Computed values

1. Hf3Zr2N4 (C2/m), +1.2% biaxial strain in the (001) plane: DFT (r2SCAN) unit cell dimension a 10.72 angstrom, b 3.237 angstrom, lattice parameter c 7.902 angstrom, mass per unit volume 10.79 g/cm^3, mean NN distance 2.226 angstrom, shortest N–neighbor distance in the first coordination shell 2.198 angstrom
2. CoNiCu4Al4 (Cm): DFT (r2SCAN) unit cell dimension a 11.58 angstrom, b 4.009 angstrom, lattice parameter c 6.668 angstrom, mass per unit volume 6.154 g/cm^3, mean NN distance 2.401 angstrom, ∠(a, c) of the conventional cell 123.3 °
3. C6H8Cl2N2Pd (P2/c), +1% biaxial strain in the (010) plane: r²SCAN+rVV10 unit cell dimension a 7.001 angstrom, b 10.35 angstrom, lattice parameter c 6.633 angstrom, mass per unit volume 2.197 g/cm^3, mean NN distance 1.278 angstrom, shortest N–neighbor distance in the first coordination shell 1.024 angstrom; vs experiment: C6H8Cl2N2Pd (P2/c): a = 7.073, b = 10.408, c = 6.702 Å (single crystal, 296 K, single-crystal X-ray diffraction, on the paper's own axes)
4. Mn3Al5 (Cmmm, #65), +1.5% biaxial strain in the (001) plane: DFT-PBEsol unit cell dimension a 7.644 angstrom, b 7.687 angstrom, lattice parameter c 3.717 angstrom, mass per unit volume 4.557 g/cm^3, mean NN distance 2.597 angstrom, shortest Mn–neighbor distance in the first coordination shell 2.548 angstrom
5. UGa3 (Pm-3m, #221): DFT-PBEsol unit cell dimension a 4.199 angstrom, mass per unit volume 10.03 g/cm^3, mean NN distance 2.969 angstrom; vs experiment: a = 4.248 Å (Cu3Au type), density 9.686 g/cm³ (Cu3Au type, X-ray density)
6. NaLiV2Se3S (C2/m, #12): hybrid DFT (HSE06) unit cell dimension a 28.30 angstrom, b 3.362 angstrom, lattice parameter c 5.824 angstrom, mass per unit volume 4.910 g/cm^3, mean NN distance 2.504 angstrom, ∠(a, c) of the conventional cell 101.8 °
7. Ga3BP2Sb2 (Cm, #8): DFT (r2SCAN) unit cell dimension a 6.815 angstrom, b 3.935 angstrom, lattice parameter c 13.19 angstrom, mass per unit volume 5.008 g/cm^3, mean NN distance 2.291 angstrom, ∠(a, c) of the conventional cell 99.91 °
8. C10H10Br2N2 (P-1, #2), at 4 GPa: rVV10 unit cell dimension a 6.534 angstrom, b 6.575 angstrom, lattice parameter c 6.643 angstrom, mass per unit volume 2.281 g/cm^3, mean NN distance 1.194 angstrom, shortest C–neighbor distance in the first coordination shell 1.082 angstrom; vs experiment: C10H10Br2N2 (P-1): a = 4.897, b = 7.654, c = 7.971 Å (single crystal, 293 K, single-crystal X-ray diffraction, on the paper's own axes)
9. LiIrPb2O6 (R3, #146): DFT (r2SCAN) unit cell dimension a 5.582 angstrom, lattice parameter c 13.98 angstrom, mass per unit volume 9.370 g/cm^3, mean NN distance 2.030 angstrom
10. EuOsGa3 (Pm-3m, #221): PBE+U unit cell dimension a 6.567 angstrom
11. Pb3Ge2Sn (I-4m2, #119), -2.25% biaxial strain in the (001) plane: DFT (r2SCAN) unit cell dimension a 4.423 angstrom, mass per unit volume 7.326 g/cm^3, mean NN distance 2.753 angstrom, shortest Ge–neighbor distance in the first coordination shell 2.687 angstrom, maximum first-shell bond length around germanium 2.743 angstrom, (001) out-of-plane strain 3.070 %
12. Ca6SnSiO2 (P4/mmm, #123), -1.2% biaxial strain in the (110) plane: DFT (r2SCAN) unit cell dimension a 6.723 angstrom, lattice parameter c 4.706 angstrom, mass per unit volume 3.274 g/cm^3, mean NN distance 2.557 angstrom, shortest Si–neighbor distance in the first coordination shell 3.289 angstrom, maximum first-shell bond length around silicon 3.361 angstrom
13. Sr3Fe2Ge4O14 (C2, #5): PBE+U unit cell dimension a 14.73 angstrom, b 8.197 angstrom, lattice parameter c 5.245 angstrom, ∠(a, c) of the conventional cell 92.00 °
14. MgHg5Te6 (P3m1, #156), +1.5% uniaxial strain along [11-20]: DFT (r2SCAN) unit cell dimension a 4.626 angstrom, lattice parameter c 22.72 angstrom, mass per unit volume 6.992 g/cm^3, mean NN distance 2.836 angstrom, shortest Mg–neighbor distance in the first coordination shell 2.807 angstrom, maximum first-shell bond length around magnesium 2.817 angstrom
15. CaFeSi2 (Cmcm), at 5 GPa: DFT-PBEsol unit cell dimension a 4.059 angstrom, b 16.32 angstrom, lattice parameter c 3.828 angstrom, mass per unit volume 3.983 g/cm^3, mean NN distance 2.423 angstrom, shortest Fe–neighbor distance in the first coordination shell 2.231 angstrom
16. C40 chromium disilicide (P6222, #180), +0.75% biaxial strain in the (0001) plane: hybrid DFT (HSE06) unit cell dimension a 4.380 angstrom, lattice parameter c 6.253 angstrom, mass per unit volume 5.188 g/cm^3, mean NN distance 2.437 angstrom, shortest Cr–neighbor distance in the first coordination shell 2.439 angstrom, maximum first-shell bond length around chromium 2.533 angstrom; vs experiment: unstrained CrSi2 (C40, P6222): a = 4.45 Å, density 4910 kg/m³
17. Ti5Ge (Cmmm, #65): DFT (r2SCAN) unit cell dimension a 3.946 angstrom, b 13.03 angstrom, lattice parameter c 3.848 angstrom, mass per unit volume 5.238 g/cm^3, mean NN distance 2.757 angstrom
18. Cr3Si-type Mo3Pt, at 20 GPa: DFT (r2SCAN) unit cell dimension a 4.888 angstrom, mass per unit volume 13.73 g/cm^3, mean NN distance 2.516 angstrom, shortest Pt–neighbor distance in the first coordination shell 2.733 angstrom, maximum first-shell bond length around platinum 2.733 angstrom, volume change -6.000 %; vs experiment: Mo3Pt (Pm-3n) at ambient pressure: a = 4.987 Å
19. TiRh4Zn2Ge (P4/mmm, #123), P4/mmm order with 67% unlike pairs: DFT (r2SCAN) unit cell dimension a 4.260 angstrom, lattice parameter c 6.007 angstrom, mass per unit volume 10.10 g/cm^3, mean NN distance 2.599 angstrom
20. Hf2CrSi2 (C2/m, #12), spins ferromagnetic: DFT (r2SCAN) unit cell dimension a 10.14 angstrom, b 3.832 angstrom, lattice parameter c 9.475 angstrom, mass per unit volume 9.528 g/cm^3, mean NN distance 2.498 angstrom, ∠(a, c) of the conventional cell 118.2 °
21. Ba3SnF2 (Cmcm, #63), at 1 GPa: DFT (r2SCAN) unit cell dimension a 10.00 angstrom, b 13.27 angstrom, lattice parameter c 5.806 angstrom, mass per unit volume 4.902 g/cm^3, mean NN distance 2.777 angstrom, average Ba-site bond length (first coordination sphere) 2.596 angstrom
22. Mg2ScBiO6 (R3, #146): DFT (r2SCAN) unit cell dimension a 5.296 angstrom, lattice parameter c 14.25 angstrom, mass per unit volume 5.737 g/cm^3, mean NN distance 2.050 angstrom
23. TaHf7N4 (P3m1, #156), +0.8% biaxial strain in the (0001) plane: DFT (r2SCAN) unit cell dimension a 3.227 angstrom, lattice parameter c 20.42 angstrom, mass per unit volume 13.40 g/cm^3, mean NN distance 2.253 angstrom, shortest N–neighbor distance in the first coordination shell 2.217 angstrom, maximum first-shell bond length around nitrogen 2.278 angstrom
24. TiRuAl2 (F-43m, #216), +1.5% biaxial strain in the (111) plane: hybrid DFT (HSE06) unit cell dimension a 6.136 angstrom, mass per unit volume 5.836 g/cm^3, mean NN distance 2.609 angstrom, shortest Ti–neighbor distance in the first coordination shell 2.599 angstrom, maximum first-shell bond length around titanium 2.676 angstrom, (111) out-of-plane strain -0.751 %